TlMo3Te3 (P63/m): calculated and measured properties

Volume. In the lab it is 25.20 Å³/atom (diffraction). Calculations give 28.79 Å³/atom with LAK, 27.08 Å³/atom with PBE, 26.74 Å³/atom with r2SCAN, 26.94 Å³/atom with PET-MAD-S 1.6 (machine-learned potential), 25.81 Å³/atom with r2SCAN+rVV10, 25.05 Å³/atom with PBEsol, 25.13 Å³/atom with PET-OMAD-S (machine-learned potential), 27.32 Å³/atom with MACE-MPA-0 (machine-learned potential), 27.22 Å³/atom with SevenNet-l3i5 (machine-learned potential) and 27.04 Å³/atom with PET-OMat-S (machine-learned potential).

Lattice constant c. Measurements give 4.594 Å. Calculations give 4.609 Å with PBE and 4.56 Å with PBEsol.

Lattice constant a. In the lab it is 9.44 Å, 9.441 Å and 9.428 Å (Tl2Mo6Se6 type, single crystal, X-ray diffraction). Calculations give 9.745 Å with PBE and 9.422 Å with PBEsol.